Calculated properties

| Formula | Space group | Case | Theory | Remark | Result | experiment |
|---|---|---|---|---|---|---|
| EuSe$_{2}$ | I4/mcm | - | HSE06 | - | net spin moment 2.3 μB per atom | saturation moment per atom 2.333 μB (tetragonal, single crystal, in a saturating field, 2 K, isothermal magnetisation) |
| BaFeSi4O10 | P4/ncc | - | r²SCAN+rVV10 | - | cell volume per atom 14 Å3/atom | volume 14.19 Å³/atom (diffraction) |
| Rh2S3 | Pbcn | - | r²SCAN-L | - | computed bandgap energy 0.4 eV | band gap 0.8 eV (300 K, thermal activation) |
| zircon-type YCrO$_{4}$ | - | - | PBE+U | - | Cr spin moment 0.81 μ_B | - |
| Ta3N5 | Cmcm | - | BLYP | - | highest Γ-point phonon frequency including LO-TO splitting 897 cm-1 | - |
| K$_{2}$ReH$_{9}$ | P$\bar{6}$2m | - | r²SCAN+D3 | - | E$_{form}$ -0.3 eV per atom | - |
| delta-TaN | Fm-3m | - | PBE | - | E$_{form}$ -0.8 eV per atom | TaN (B35 type, P6/mmm): formation enthalpy -59 kcal/mol (298 K) |
| La$_{2}$O$_{2}$Te | I4/mmm | - | PBE+D3 | - | E$_{form}$ -3.1 eV per atom | - |
| FeSi$_{2}$ | Cmce | - | OFR2 | - | unit-cell parameter a 9.818 Å; b-axis lattice constant 7.707 Å; cell parameter along the c axis 7.757 Å | a = 9.863, b = 7.791, c = 7.833 Å (diffraction, on the paper's own axes) |
| Cs2AgF4 | Cmce | - | AM05 | - | cell volume per atom 22 Å3/atom | Cs2AgF4 (I4/mmm): volume 21.27 Å³/atom (diffraction) |
| KAsSe$_{2}$ | Cc | - | r2SCAN | - | cell volume per atom 32 Å3/atom | KAsSe2 (P1): volume 30.79 Å³/atom (diffraction) |
| ThCr2Si2-type BaPd2As2 | I4/mmm | - | HSE06+D3 | - | cell volume per atom 20 Å3/atom | - |
| NaInSe$_{2}$ | R$\bar{3}$m | r2SCAN-optimized structure | G₀W₀@HSE06 | - | computed smallest valence-to-conduction band separation at the same k-point 2.61 eV | - |
| Na$_{2}$SO$_{3}$ | P$\bar{3}$ | - | rev-vdW-DF2 | - | cell volume per atom 13 Å3/atom | volume 13.10 Å³/atom (diffraction) |
| orthorhombic SiP | Cmc2$_{1}$ | - | rev-vdW-DF2 | - | cell volume per atom 21 Å3/atom | volume 20.64 Å³/atom (293 K, diffraction) |
| wurtzite ZnO | - | - | PBEsol | - | E$_{form}$ -1.5 eV per atom | formation enthalpy -348.28 kJ/mol (298.15 K) |
| hemimorphite (Zn$_{4}$Si$_{2}$O$_{7}$(OH)$_{2}$·H$_{2}$O) | - | - | r2SCAN | - | computed bandgap energy 3.8 eV | - |
| double perovskite Ca$_{2}$AlTaO$_{6}$ | - | - | r²SCAN+rVV10 | - | cell volume per atom 11 Å3/atom | - |
| rhombohedral Bi$_{2}$Te$_{3}$ | - | - | r²SCANh | - | computed bandgap energy 1.3 eV | band gap 0.13 eV (trigonal) |
| marcasite-type FeSe2 | Pnnm | - | rVV10 | - | cell volume per atom 17 Å3/atom | volume 16.58 Å³/atom (diffraction) |
| Co$_{3}$O$_{4}$ | Fd$\bar{3}$m | - | vdW-DF3-opt2 | - | C33 313 GPa; C44 89.9 GPa; C66 89.9 GPa | - |
| monoclinic HfO$_{2}$ | - | - | revPBE | - | cell volume per atom 12 Å3/atom | volume 11.53 Å³/atom (diffraction) |
| trirutile-type NiTa$_{2}$O$_{6}$ | - | - | revPBE+D3 | D3 may have made this false | cell volume per atom 11 Å3/atom | volume 11.33 Å³/atom (diffraction) |
| CeB$_{4}$ | P4/mbm | - | r²SCAN+rVV10 | - | unit-cell parameter a 7.166 Å; cell parameter along the c axis 4.068 Å | a = 7.205, c = 4.09 Å (UB4 type, X-ray diffraction) |